When NiPtCu₈ (P2/m) is calculated with PBEsol (remark: without LO-TO splitting), the maximum zone-center phonon frequency (no LO-TO splitting) is 278 cm^-1.
We ran GFN1-xTB (tight binding) on Cu4LiI5 (R-3m) (remark: without LO-TO splitting) and found that its maximum zone-center phonon frequency (no LO-TO splitting) is 297 cm^-1.
When ZnHgSeTe (P3m1) (biaxially strained by +3% in the (001) plane, cell otherwise fixed) is calculated with r²SCAN (remark: without LO-TO splitting), the maximum zone-center phonon frequency (no LO-TO splitting) is 204 cm^-1.
When CdPb2As2 (R-3m) (on the lattice of CdSn2As2) is calculated with LDA (remark: without LO-TO splitting), the maximum zone-center phonon frequency (no LO-TO splitting) is 173 cm^-1.
We ran PBEsol on ordered Pt₅Sn₀.₅Ge₀.₅ (P1̄) (remark: without LO-TO splitting) and found that its maximum zone-center phonon frequency (no LO-TO splitting) is 195 cm^-1.
We ran PBEsol on NaAgGe₂H₆ (Pm) (remark: without LO-TO splitting) and found that its maximum zone-center phonon frequency (no LO-TO splitting) is 1851 cm^-1.
When Sr₂Sc₂Si₂PN₅ (P1) is calculated with MACE-MPA-0+D3(BJ) (machine-learned potential) (remark: without LO-TO splitting), the maximum zone-center phonon frequency (no LO-TO splitting) is 808 cm^-1.
When Mo₄C₂SiGe (P6̄m2) is calculated with PET-OMat-S (machine-learned potential) (remark: without LO-TO splitting), the maximum zone-center phonon frequency (no LO-TO splitting) is 568 cm^-1.
We ran PBEsol on ordered In₀.₆₂₅Al₀.₃₇₅P (Cm) (at the lattice parameters of In₅Al₃As₈) (remark: without LO-TO splitting) and found that its maximum zone-center phonon frequency (no LO-TO splitting) is 372 cm^-1.
When Nb₂Ta (C2/m) is calculated with r²SCAN (remark: without LO-TO splitting), the maximum zone-center phonon frequency (no LO-TO splitting) is 191 cm^-1.
We ran HSE06 on Cs2Cd2SPo2 (C2/m) (+2% uniaxial strain along [001]) (remark: without LO-TO splitting) and found that its maximum zone-center phonon frequency (no LO-TO splitting) is 309 cm^-1.
We ran MACE-MPA-0 (machine-learned potential) on CsKIn2O2 (Cm) (remark: without LO-TO splitting) and found that its maximum zone-center phonon frequency (no LO-TO splitting) is 318 cm^-1.
We ran LDA on TaPt₃ (Pm3̄m) (remark: without LO-TO splitting) and found that its maximum zone-center phonon frequency (no LO-TO splitting) is 164 cm^-1.
When LuAlSi₂ (P3̄m1) is calculated with PBEsol (remark: without LO-TO splitting), the maximum zone-center phonon frequency (no LO-TO splitting) is 403 cm^-1.
We ran rVV10 on MoN₂F₄ (P1̄) ([100] axis strained uniaxially by -1.6%) (remark: without LO-TO splitting) and found that its maximum zone-center phonon frequency (no LO-TO splitting) is 2321 cm^-1.
We ran r²SCAN on Pd₄Se (P4̄2₁c) (biaxially strained by -1% in the (001) plane) (remark: without LO-TO splitting) and found that its maximum zone-center phonon frequency (no LO-TO splitting) is 223 cm^-1.
When Sc₂GeSb (R3̄m) is calculated with r²SCAN (remark: without LO-TO splitting), the maximum zone-center phonon frequency (no LO-TO splitting) is 244 cm^-1.
When MoP (P6̄m2) (biaxially strained by +2% in the (112̄0) plane, cell otherwise fixed) is calculated with HSE06 (remark: without LO-TO splitting), the maximum zone-center phonon frequency (no LO-TO splitting) is 400 cm^-1. Measurements on unstrained MoP (P-6m2) find a highest zone-centre phonon of 409 cm⁻¹ (single crystal, Raman at room temperature).
When Na₄ZnAs₂ (R3̄m) (biaxially strained by -0.8% in the (0001) plane) is calculated with r²SCAN (remark: without LO-TO splitting), the maximum zone-center phonon frequency (no LO-TO splitting) is 337 cm^-1.
We ran PBEsol on MgAgCl₃ (P3̄1m) (biaxially strained by +2.4% in the (112̄0) plane, cell otherwise fixed) (remark: without LO-TO splitting) and found that its maximum zone-center phonon frequency (no LO-TO splitting) is 292 cm^-1.
When Ca2AsPS6 (R3) (-0.5% biaxial strain in the (0001) plane) is calculated with MACE-MPA-0+D3(BJ) (machine-learned potential) (remark: without LO-TO splitting), the maximum zone-center phonon frequency (no LO-TO splitting) is 518 cm^-1.
We ran PBEsol on Cu₅InF₈ (I4̄) (remark: without LO-TO splitting) and found that its maximum zone-center phonon frequency (no LO-TO splitting) is 476 cm^-1.
We ran r²SCAN on B20 NiSi (P213) (-2.4% uniaxial strain along [001]) (remark: without LO-TO splitting) and found that its maximum zone-center phonon frequency (no LO-TO splitting) is 399 cm^-1. Measurements on NiSi (Pnma) find a highest zone-centre phonon of 398 cm⁻¹ (film, Raman scattering at room temperature).
When ordered Zr₀.₅Ti₀.₅Se₂ (P2/m) (biaxially strained by +1.5% in the (100) plane) is calculated with rVV10 (remark: without LO-TO splitting), the maximum zone-center phonon frequency (no LO-TO splitting) is 256 cm^-1.
When ThSi2-type YSi2 (I41/amd) is calculated with PET-OMat-S (machine-learned potential) (remark: without LO-TO splitting), the maximum zone-center phonon frequency (no LO-TO splitting) is 392 cm^-1.
We ran PET-MAD-S 1.6 (machine-learned potential) on Cd2Zn3O5 (Cm) (+1.2% uniaxial strain along [100]) (remark: without LO-TO splitting) and found that its maximum zone-center phonon frequency (no LO-TO splitting) is 545 cm^-1.
When RbAlPH (P6₃mc) (biaxially strained by +1.5% in the (0001) plane) is calculated with HSE06 (remark: without LO-TO splitting), the maximum zone-center phonon frequency (no LO-TO splitting) is 1701 cm^-1.
When VMoSi₃Ge (Cm) (biaxially strained by +3% in the (100) plane) is calculated with PET-MAD-S 1.6 (machine-learned potential) (remark: without LO-TO splitting), the maximum zone-center phonon frequency (no LO-TO splitting) is 399 cm^-1.
We ran PBEsol on ScTaO₄ (P2₁/c) (remark: without LO-TO splitting) and found that its maximum zone-center phonon frequency (no LO-TO splitting) is 851 cm^-1.
We ran MACE-MPA-0 (machine-learned potential) on CuAgIn₂Se₂Te₂ (P1) (applied [010]–[100] shear of +0.75%) (remark: without LO-TO splitting) and found that its maximum zone-center phonon frequency (no LO-TO splitting) is 184 cm^-1.
When Mn4Pd3Ni (P4/mmm) is calculated with r²SCAN (remark: without LO-TO splitting), the maximum zone-center phonon frequency (no LO-TO splitting) is 250 cm^-1.
We ran r²SCAN on PbSi3C3Sn (Pm) (+2% biaxial strain in the (001) plane, other dimensions held) (remark: without LO-TO splitting) and found that its maximum zone-center phonon frequency (no LO-TO splitting) is 847 cm^-1.